Computed values

Q: What does r²SCAN+rVV10 give for Al(IO3)3 [P63]?
A: The mass density is 5.13 g cm⁻³, the E<sub>hull</sub> (compound itself excluded from the hull) is -49 meV/atom and the cohesive energy is 3.53 eV atom⁻¹.

Experimentally, Ag2CO3 (P21/m) has a volume of 12.57 Å³/atom (diffraction).
Task: estimate the optB86b-vdW result for silver carbonate (Ag<sub>2</sub>CO<sub>3</sub>) [#12].
Answer: volume per atom 12.7 A^3/atom

Task: estimate the r2SCAN result for Ca<sub>2</sub>AuSb [#225].
Answer: net spin moment 0.00 μB per atom

Q: What does r²SCAN+D4 give for SbSe<sub>2</sub>Br<sub>7</sub> [#11]?
A: The mass density is 4.36 g cm⁻³ and the E<sub>hull</sub> (compound itself excluded from the hull) is 95 meV/atom.

Task: estimate the PBE result for SnSiS<sub>3</sub> [#14].
Answer: computed minimum direct energy gap 2.21 eV

Measurements on IrAsSe (pyrite-type derivative) find a density of 10.97 g/cm³ (298 K, X-ray density).
Q: What does PBE give for IrAsSe [#198]?
A: The mass density is 10.58 g cm⁻³, the E<sub>hull</sub> (compound itself excluded from the hull) is -102 meV/atom and the cohesive energy is 4.81 eV atom⁻¹.

Task: estimate the HSE06 result for defect chalcopyrite cadmium gallium selenide [#82].
Answer: formation energy per atom -0.75 eV atom⁻¹

As measured, BaNbO3 (Pm-3m) has a volume of 13.18 Å³/atom (diffraction).
Q: What does r2SCAN give for cubic perovskite BaNbO<sub>3</sub>?
A: The volume per atom is 13.8 A^3/atom.

Q: What does r²SCAN+rVV10 give for BaSb<sub>2</sub>O<sub>4</sub> [#56]?
A: The volume per atom is 17.5 A^3/atom.

Task: estimate the r²SCAN+U result for Co3Fe9O16 [P2/m].
Answer: mass density 5.24 g cm⁻³, E<sub>hull</sub> (compound itself excluded from the hull) 5 meV/atom and N(E<sub>F</sub>) 0.10 per eV per atom

Q: What does r²SCAN+U give for Fe<sub>2</sub>VO<sub>5</sub> [#36]?
A: The degree of spin polarisation of a current flowing in the best direction is 0.0 %, the largest altermagnetic band splitting is 0.00 eV, the avg. altermagnetic splitting ΔE<sub>avg</sub> is 0.000 eV and the energy by which the lowest altermagnetic ordering is favored over its best non-AM competitor is -54.5 meV per magnetic atom.

Task: estimate the r2SCAN result for LuHfC [#156].
Answer: mass density 11.24 g cm⁻³, E<sub>hull</sub> (compound itself excluded from the hull) 101 meV/atom, cohesive energy 6.73 eV atom⁻¹ and N(E<sub>F</sub>) 0.36 per eV per atom